Computed values

When Bi2S3 (space group R-3m) (+1.5% biaxial strain in the (0001) plane, other dimensions held) is calculated with PET-MAD-S 1.6+D3(BJ) (machine-learned potential), the energy relative to the unstrained cell is 4.264 meV/atom and the mean in-plane stress, positive in tension is 1.696 GPa. We ran DFT-PBEsol on HfWO₅ (hafnium tungsten oxide) (space group Pmc2₁, #26) and found that its density is 5.478 g/cm³, its mean distance to the nearest neighbour is 1.869 Å, its lattice constant a is 3.763 Å, its lattice constant b is 6.219 Å, its lattice constant c is 11.46 Å and its mean distance from the Hf site to its 5 nearest neighbours is 2.020 Å. We ran DFT (r2SCAN) on GeHfO₄ (space group P321, #150) and found that its volume is 21.3 Å³ per atom. When GeHfO4 (I41/a) is measured, the volume is 10.34 Å³/atom (diffraction). When Al₃FeCo₂Ni₂ intermetallic (space group I4mm, #107) ([100] axis strained uniaxially by +0.8%) is calculated with DFT-PBEsol, the lattice constant c is 11.11 Å, the density is 6.735 g/cm³, the mean distance to the nearest neighbour is 2.436 Å, the shortest distance from Co to its first shell of neighbours is 2.415 Å, the longest distance from Co to its first shell of neighbours is 2.874 Å and the mean transverse strain is -0.207 %.